DFT results

[LDA] NaCl-type HfC: ν (Hill average) = 0.203, speed of sound (longitudinal, polycrystalline) = 6.359 km s⁻¹, isotropic aggregate V_S = 3.883 km s⁻¹, Debye temperature from elastic wave velocities = 557.7 K; vs measured: Poisson's ratio 0.18 (cubic), Debye temperature 549 K (calorimetric, per gram-atom basis, average or preferred value, low-temperature heat capacity)
[r²SCAN] fcc Ru: ν (Hill average) = 0.253, speed of sound (longitudinal, polycrystalline) = 6.938 km s⁻¹, isotropic aggregate V_S = 3.992 km s⁻¹, Debye temperature from elastic wave velocities = 553.5 K; vs measured: Ru (A3, P63/mmc): Debye temperature 580 K; Ru (P63/mmc): longitudinal speed of sound 6.534 km/s (298 K), transverse speed of sound 3668 m/s (polycrystal, 293 K); Ru (hcp, P63/mmc): Poisson's ratio 0.25
[r²SCAN] ordered Sn0.5Ge0.5 (space group F-43m, no. 216): ν (Hill average) = 0.232, speed of sound (longitudinal, polycrystalline) = 4.312 km s⁻¹, isotropic aggregate V_S = 2.548 km s⁻¹, Debye temperature from elastic wave velocities = 274.3 K
[optB88-vdW] Al: ν (Hill average) = 0.364, speed of sound (longitudinal, polycrystalline) = 6.064 km s⁻¹, isotropic aggregate V_S = 2.803 km s⁻¹, Debye temperature from elastic wave velocities = 365.1 K; vs measured: Poisson's ratio 0.34 (bulk), longitudinal speed of sound 6.3 km/s (293 K), transverse speed of sound 3.08 km/s (polycrystal, 293 K), Debye temperature 428 K (referred to 0 K)
[GGA-PBEsol] TaFe (space group Pm-3m): ν (Hill average) = 0.362, speed of sound (longitudinal, polycrystalline) = 4.898 km s⁻¹, isotropic aggregate V_S = 2.280 km s⁻¹, Debye temperature from elastic wave velocities = 318.2 K
[GGA-PBE] Mg2PbO4 (space group Fd-3m): ν (Hill average) = 0.318, speed of sound (longitudinal, polycrystalline) = 5.624 km s⁻¹, isotropic aggregate V_S = 2.903 km s⁻¹, Debye temperature from elastic wave velocities = 418.8 K
[GGA-PBE] NaCl-type SnP: ν (Hill average) = 0.282, speed of sound (longitudinal, polycrystalline) = 4.696 km s⁻¹, isotropic aggregate V_S = 2.589 km s⁻¹, Debye temperature from elastic wave velocities = 307.2 K
[r²SCAN] cubic NiAs2: ν (Hill average) = 0.253, speed of sound (longitudinal, polycrystalline) = 5.573 km s⁻¹, isotropic aggregate V_S = 3.204 km s⁻¹, Debye temperature from elastic wave velocities = 421.7 K
[LDA] rock-salt TiN (space group Fm-3m): ν (Hill average) = 0.240, speed of sound (longitudinal, polycrystalline) = 10.28 km s⁻¹, isotropic aggregate V_S = 6.012 km s⁻¹, Debye temperature from elastic wave velocities = 951.6 K; vs measured: Poisson's ratio 0.25, longitudinal speed of sound 9.4 km/s (Brillouin scattering), transverse speed of sound 5.72 km/s (Brillouin scattering), Debye temperature 636 K (B1, calorimetric, computed per mole of metal atoms only, low-temperature specific heat)
[PET-OMat-S (machine-learned potential)] Co3RuSi8 (space group Pm-3m): ν (Hill average) = 0.332, speed of sound (longitudinal, polycrystalline) = 7.131 km s⁻¹, isotropic aggregate V_S = 3.574 km s⁻¹, Debye temperature from elastic wave velocities = 500.1 K
[r²SCAN] rock-salt HfN (space group Fm-3m): ν (Hill average) = 0.256, speed of sound (longitudinal, polycrystalline) = 6.044 km s⁻¹, isotropic aggregate V_S = 3.461 km s⁻¹, Debye temperature from elastic wave velocities = 505.9 K; vs measured: Poisson's ratio 0.28 (sound velocity), Debye temperature 421 K (B1, calorimetric, computed per mole of metal atoms only, low-temperature specific heat)
[r2SCAN+rVV10] A15 Nb3Au: ν (Hill average) = 0.345, speed of sound (longitudinal, polycrystalline) = 5.126 km s⁻¹, isotropic aggregate V_S = 2.494 km s⁻¹, Debye temperature from elastic wave velocities = 319.2 K; vs measured: Debye temperature 280 K (A15, calorimetric)